Formula, Space group, System, Functional, Remark, Result, experiment
hafnium monosilicide, "P6_3/mmc, no. 194", NiAs-type before relaxation, PBE, -, atomic volume 20.1 Å3/atom, HfSi (Pnma): volume 16.97 Å³/atom (diffraction)
Hf3Te4, R-3m, -1.5% biaxial strain in the (0001) plane, rev-vdW-DF2, -, electronic density of states near the Fermi level (within about 0.2 eV) 0.830 states/eV per atom, -
TiNbAlC, P-3m1, -, r2SCAN, -, electronic density of states near the Fermi level (within about 0.4 eV) 0.339 states/eV per atom, -
silica, "Pna2_1, no. 33", (001) in-plane biaxial strain of -3%, PBE, -, atomic volume 14.6 Å3/atom, unstrained SiO2 (P3221): volume 13.03 Å³/atom (diffraction)
TiSiC2, "P3m1, no. 156", in the HfSiC2 lattice, r2SCAN, without LO-TO splitting, highest optical phonon frequency at Γ 718 cm⁻¹, -
ordered In0.5Ga0.5N, "Cm, no. 8", (010) in-plane biaxial strain of +1.2%, PBEsol, -, atomic volume 13.5 Å3/atom, -
Li2TaNbO6, C2, -4.5% biaxial strain in the (001) plane, MACE-MPA-0 (machine-learned potential), -, atomic volume 11.5 Å3/atom, -
Cs2CuInBr6, "I4/mmm, no. 139", (110) in-plane biaxial strain of +0.75%, PBE, -, perpendicular strain ε⊥ along the (110) normal -0.511 %, -
CoPt3Al6, "P3m1, no. 156", (0001) in-plane biaxial strain of +2.4%, PBE, -, atomic volume 16.2 Å3/atom, -
Nb7Co6, R-3m, -, PBEsol, -, a 4.917 Å; lattice constant c 25.78 Å; crystal density 9.267 g/cm^3; mean NN distance 2.516 Å, -
L10-ordered MnGa, -, at a pressure of 6 GPa, LDA, -, minimum optical phonon frequency ω_min at the Γ point (imaginary modes negative) 212.9 cm⁻¹, -
ordered In0.5Ga0.5As, "P3m1, no. 156", -, PBEsol, -, atomic volume 25.4 Å3/atom, -
NiIBr, -, "2D sheet, in-plane εxx = εyy = +2%", PBEsol, doubtful, ionization potential (IP) 5.10 eV, -
Ge2SbScTe5, "P3m1, no. 156", -, rev-vdW-DF2, -, theoretical band gap 0.41 eV, -
CoPtFe2, "Pmmm, no. 47", -, PBEsol, -, electronic density of states near the Fermi level (within about 0.2 eV) 1.083 states/eV per atom; Fermi-surface average of vF 2.882 10⁵ m/s; spin polarisation of the electronic states near the Fermi level -53.32 %; highest spin moment of any atom 2.654 μ_B; intraband plasma frequency ωp (isotropic average) 5.899 eV; directionally averaged resistivity–mean free path product 6.939 10⁻¹⁶ Ω m², -
AlBiSc2O6, R32, -, PW91, -, theoretical lowest direct band-gap energy E_dir 1.612 eV, -